Q: What does GGA-PBEsol give for GaInAsSb [Pm]?
A: The volume is 28 Å³ per atom.

Q: What does GGA-PBEsol give for BiInZnNi [P3m1] ((0001) plane strained biaxially by +1.5%, remaining dimensions unchanged)?
A: The mean distance to the nearest neighbour is 2.577 Å, the shortest distance from Bi to its first shell of neighbours is 2.727 Å and the longest distance from Bi to its first shell of neighbours is 3.266 Å.

Task: estimate the GW (G₀W₀@PBEsol) result for 3R-moly disulfide (at 1 GPa).
Answer: calculated band gap 1.0 eV

Q: What does GGA-PBE give for Mo₂NbTaAs₄ [Pm] (-1.2% (001) biaxial strain)?
A: The volume is 17 Å³ per atom.

Q: What does LDA give for PdZrSe₄ [P2/m]?
A: The density of states within about 0.2 eV of the Fermi level is 0.318 states/eV per atom.

Task: estimate the LDA+U result for ZnCdO₂ [P4̄m2] (+2.4% (001) biaxial strain) (remark: doubtful: the gap is so narrow that the bands may be crossed or inverted).
Answer: calculated smallest direct gap 0.089 eV

When unstrained TiO2 (anatase, I41/amd) is measured, the smallest direct gap is 3.5 eV.
Q: What does LDA give for titanium(IV) oxide (TiO₂) [Fm3̄m] (constrained to the HfO₂ lattice)?
A: The calculated smallest direct gap is 1.488 eV.

Task: estimate the PET-OMat-S+D3(BJ) (machine-learned potential) result for Hf₅S₂Se₈ [P3̄m1].
Answer: volume 24 Å³ per atom

Task: estimate the rev-vdW-DF2 result for LaGe₂SbTe₅ [P3m1].
Answer: density 6.115 g/cm³, mean distance to the nearest neighbour 3.021 Å, lattice constant a 4.342 Å, lattice constant c 17.37 Å and mean distance from the La site to its 6 nearest neighbours 3.198 Å

Task: estimate the GGA-PBEsol result for Hg₃PbSeTe₃ [P4/mmm].
Answer: formation energy -0.1 eV per atom

Q: What does PBEsol+D3(BJ) give for AlIn₅P₆ [P3m1]?
A: The elastic constant C13 is 41.47 GPa, the elastic constant C33 is 142.7 GPa, the elastic constant C44 is 26.91 GPa, the Poisson's ratio (Hill average) is 0.304, the Vickers hardness (empirical estimate) is 4.950 GPa and the longitudinal speed of sound in a polycrystal is 5.093 km/s.

Q: What does r²SCAN give for PbSrNb2O6 [P4/mmm] (+2.4% biaxial strain in the (001) plane)?
A: The strain normal to the (001) plane is -1.488 %.

Q: What does GGA-PBE give for RbK₃SeTe₄ [Imm2] (-0.5% (001) biaxial strain)?
A: The lattice constant a is 10.25 Å, the lattice constant b is 10.32 Å, the lattice constant c is 14.67 Å, the density is 3.392 g/cm³, the mean distance to the nearest neighbour is 3.081 Å and the shortest distance from Rb to its first shell of neighbours is 3.531 Å.

Q: What does PBE+D3(BJ) give for ReTaS₃Se [P3m1]?
A: The volume is 18 Å³ per atom.

Q: What does r²SCAN give for a sheet of InBi₂SbTe₆?
A: The hole mass (harmonic mean over directions) is 0.523 m_e.

Q: What does GGA-PBE give for RuVO₄ [Cmmm]?
A: The lattice constant a is 6.580 Å, the lattice constant b is 6.673 Å, the lattice constant c is 2.799 Å, the density is 5.837 g/cm³, the mean distance to the nearest neighbour is 1.923 Å and the shortest distance from V to its first shell of neighbours is 1.909 Å.

Q: What does GGA-PBEsol give for iridium monosilicide (IrSi) [P2₁3] (+1% uniaxial deformation along [001], cell otherwise fixed)?
A: The lowest optical phonon at the zone centre (negative if imaginary) is 111.9 cm⁻¹.

Q: What does GFN1-xTB (tight binding) give for C2Ge5Si5 [Pm] (remark: doubtful: it relaxed to a cell whose proportions differ from the given one's by over 8%)?
A: The lowest optical phonon at the zone centre (negative if imaginary) is 49.29 cm⁻¹.

As measured, FeSi (P213) has a smallest direct gap of 0.07 eV (cubic FeSi (B20), single crystal, 7 K, spectroscopic ellipsometry).
Q: What does GW (G₀W₀@PBE) give for epsilon-iron monosilicide (remark: doubtful: the step to a band edge, which was taken from another method's bands, may not hold here)?
A: The calculated smallest direct gap is 0.211 eV.

Task: estimate the LDA result for orthorhombic nickel monogermanide (ε_[001] = -1.5%, uniaxial).
Answer: density of states within about 0.2 eV of the Fermi level 0.276 states/eV per atom, energy relative to the unstrained cell 1.119 meV/atom and uniaxial stress, positive in tension -1.839 GPa

Q: What does GGA-PBEsol give for NbLi₃S₄ [P4̄3m]?
A: The volume is 27 Å³ per atom.

Q: What does revPBE give for Ge2ZrTiO6 [I4mm]?
A: The hole mass (harmonic mean over directions) is 0.744 m_e.

Task: estimate the revPBE result for Al₂LuYO₆ [P3̄m1].
Answer: electron effective mass 0.40 electron masses

Task: estimate the GGA-PBEsol result for a sheet of palladium(II) selenite (PdSeO₃) (biaxial in-plane strain ε = +3%).
Answer: ionization energy 5.5 eV

Task: estimate the HSE06@PBE result for a sheet of platinic oxide (PtO₂) (biaxial in-plane strain ε = +0.8%).
Answer: calculated band gap 3.2 eV

Task: estimate the GGA-PBE result for HfVN2 [P4/mmm] (remark: not the ground state).
Answer: longitudinal speed of sound in a polycrystal 6.628 km/s, transverse speed of sound in a polycrystal 3.870 km/s and elastic Debye temperature 582.4 K

Q: What does PET-OMAD-S (machine-learned potential) give for TaZrSi₂ [P2₁/m] (ε_[001] = -0.8%, uniaxial)?
A: The volume is 16 Å³ per atom.

Task: estimate the GGA-PBEsol result for Zn₂MgTe₃ [P6₃mc] (remark: without LO-TO splitting).
Answer: highest zone-center phonon 292 cm⁻¹

Task: estimate the PET-OMAD-S (machine-learned potential) result for scandium sesquioxide (Sc₂O₃) [R3̄m] (remark: doubtful: the cell is unstable against strain in DFT).
Answer: elastic constant C11 71.17 GPa, elastic constant C12 17.42 GPa, elastic constant C13 -6.27 GPa, elastic constant C33 24.63 GPa and elastic constant C44 -20.77 GPa

Experiment gives LiH (Fm-3m) a highest zone-centre phonon of 590.4 cm⁻¹ (zone-centre TO phonon).
Q: What does GGA-PBEsol give for NaCl-type lithium hydride (remark: without LO-TO splitting)?
A: The highest zone-center phonon is 622 cm⁻¹.

Q: What does GGA-PBE give for VNbCN [R3m]?
A: The volume is 10 Å³ per atom.

Q: What does GGA-PBEsol give for Sn₂ZrPb₃O₉ [Cmmm]?
A: The electron effective mass is 0.31 electron masses.